{"formula": "orthorhombic YF3", "sg": "Pnma, #62", "xc": "r²SCAN", "⟨ε_static⟩": 10.7, "mean polar optical phonon energy [meV]": 56, "mean energy of the phonon modes ⟨E_ph⟩ [meV]": 34, "experiment": "static permittivity = 15.8 (along c, 295 K, polarized infrared reflectance)"}
{"formula": "CuAu-ordered GaSb0.5As0.5", "sg": "P-4m2, #115", "xc": "r²SCAN", "⟨ε_static⟩": 15.9, "mean polar optical phonon energy [meV]": 32, "mean energy of the phonon modes ⟨E_ph⟩ [meV]": 20}
{"formula": "high-temperature BaGeO3", "xc": "r²SCAN", "⟨ε_static⟩": 11.1, "mean polar optical phonon energy [meV]": 41, "mean energy of the phonon modes ⟨E_ph⟩ [meV]": 41}
{"formula": "orthorhombic BaCaGa4O8", "sg": "Imm2, #44", "xc": "r²SCAN", "⟨ε_static⟩": 11.3, "mean polar optical phonon energy [meV]": 49, "mean energy of the phonon modes ⟨E_ph⟩ [meV]": 43}